compound, space group, functional, bulk elastic modulus [GPa], expt.
NbP, I41md, r²SCAN, 195, bulk modulus = 207 GPa (synchrotron XRD in a diamond anvil cell)